Q: What does PBEsol+DMFT give for Co2WSi3 in P-4m2, #115?
A: The highest long-lived on-site d-electron moment in the paramagnetic (PM) phase is 0.024 μB and the maximum instantaneous local moment of a d shell is 1.352 μB.

Q: What does HSE06+D3(BJ) give for C20H16Cl4Cu4P4 in P-1, #2 (remark: doubtful)?
A: The harmonic average of the effective mass of holes over crystal directions is 4.540 mₑ.

Task: estimate the EAM (force field) result for PtCu6 in R-3.
Answer: Hill shear modulus 57.81 GPa, polycrystalline Young's modulus (Hill) 153.1 GPa, elastic stiffness constant C11 245.7 GPa, elastic stiffness constant C12 105.8 GPa, elastic stiffness constant C13 86.23 GPa and elastic stiffness constant C33 260.5 GPa

Q: What does r2SCAN give for BaAu2HfS4 in I222, #23?
A: The formation energy from the elements is -1.30 eV atom⁻¹.

Task: estimate the HSE06 result for Pb3STeSe in C2/m, #12.
Answer: computed energy band gap 0.88 eV

Task: estimate the HLE17 result for HgSnBi2 in Fm-3m, #225 (at 4.5 GPa).
Answer: computed energy band gap 0.00 eV

Q: What does MACE-MPA-0+D3(BJ) (machine-learned potential) give for beta-gallium selenide in P6_3/mmc, #194 (uniaxial strain ε = -2% along [11-20])?
A: The cell volume per atom is 24.6 A^3/atom.
As measured, unstrained GaSe (P63/mmc) has a volume of 24.13 Å³/atom (diffraction).

Q: What does MACE-MPA-0 (machine-learned potential) give for Co2Ni3Si10 in Immm (+1.2% biaxial strain in the (001) plane)?
A: The E_strain is 3.248 meV atom⁻¹ and the mean in-plane stress (negative in compression) is 3.191 GPa.

Q: What does PBEsol+DMFT give for ZrNi2In3 in P6/mmm, #191?
A: The highest long-lived on-site d-electron moment in the paramagnetic (PM) phase is 0.035 μB, the maximum instantaneous local moment of a d shell is 0.948 μB and the quasiparticle mass enhancement factor m*/mb is 1.146.

Q: What does PBEsol give for PbSnSe3 in Amm2, #38 (remark: doubtful: the cells may differ in a second way, such as a distortion that only some of them made, so their differences needn't come from the stated change)?
A: The N(E) within ~0.2 eV of EF is 0.271 states/eV per atom.

Q: What does HSE06 give for h-tungsten trioxide in P6/mmm, #191 (shear strain of +1.12% between the [1-100] and [0001] directions)?
A: The average electron effective mass is 0.28 mₑ.
In experiments on unstrained WO3 (P21/c), the electron mass is 0.9 m_e (298 K, approximate value).

Q: What does r²SCAN+D3(BJ) give for C2H4S2 in Pna2_1, #33 (shear strain of +0.75% between the [010] and [100] directions) (remark: doubtful: the cell may not be fully relaxed)?
A: The E_strain is 0.002 meV atom⁻¹.

Task: estimate the MACE-MPA-0 (machine-learned potential) result for In3AlAs2Sb2 in P3m1, #156.
Answer: Hill shear modulus 19.42 GPa, polycrystalline Young's modulus (Hill) 50.92 GPa, elastic stiffness constant C11 69.85 GPa, elastic stiffness constant C12 35.06 GPa, elastic stiffness constant C13 26.03 GPa and elastic stiffness constant C33 91.87 GPa

Q: What does PBEsol give for Mg7S5SeTe in R3m, #160?
A: The average electron effective mass is 0.24 mₑ.

Q: What does PBEsol give for MgAgZn2Se4 in P1, #1?
A: The formation energy from the elements is -0.57 eV atom⁻¹.

Task: estimate the MACE-MPA-0 (machine-learned potential) result for LaYLu2O6 in P4/mmm, #123 (remark: without LO-TO splitting).
Answer: highest Γ-point phonon frequency 787 cm-1

Q: What does PET-OMat-S (machine-learned potential) give for Ca3Ga in P4/mmm?
A: The wavenumber of the lowest-lying optical phonon at the Brillouin zone centre (negative if imaginary) is 81.25 cm-1.

Task: estimate the DD-RSH-CAM result for LiAg2Cl3 in Cmmm, #65.
Answer: strong-absorption onset (α = 10 μm⁻¹) 6.379 eV, optical reflectivity at a wavelength of 589 nm 8.764 %, RI at 589 nm 1.841, extinction coefficient k at 589 nm 0.000, RI at 193 nm 2.486 and extinction coefficient k at 193 nm 0.187

Task: estimate the LDA result for Sr3Zn in P4/mmm (+3% biaxial strain in the (001) plane, other dimensions held).
Answer: N(E) within ~0.2 eV of EF 0.731 states/eV per atom, average electron speed at the Fermi level 4.126 10⁵ m/s, E_strain 12.29 meV atom⁻¹ and mean in-plane stress (negative in compression) 1.822 GPa

Task: estimate the HSE06 result for SrCaPb2Te4 in Imma (Imma order with 62% unlike pairs).
Answer: computed energy band gap 1.69 eV

Q: What does SCAN give for HfFeRhIn in F-43m, #216?
A: The N(E) within ~0.2 eV of EF is 0.188 states/eV per atom and the average electron speed at the Fermi level is 2.073 10⁵ m/s.

Q: What does PBEsol give for YNi2Ga in P6_3/mmc, #194 ((0001) in-plane biaxial strain of -4.5%)?
A: The N(E) within ~0.2 eV of EF is 0.598 states/eV per atom, the E_strain is 57.78 meV atom⁻¹ and the mean in-plane stress (negative in compression) is -12.82 GPa.

Q: What does HSE06 give for Rh2Al2Si in P-3m1, #164?
A: The elastic stiffness constant C33 is 301.4 GPa, the elastic stiffness constant C44 is 93.89 GPa, the ν (Hill average) is 0.314, the isotropic aggregate VP is 6.660 km s⁻¹, the speed of sound (shear waves, polycrystal) is 3.466 km s⁻¹ and the elastic Debye temperature θD is 472.0 K.

Task: estimate the PBEsol result for Hf2Zn3Al3 in Pmmm.
Answer: N(E) within ~0.2 eV of EF 0.271 states/eV per atom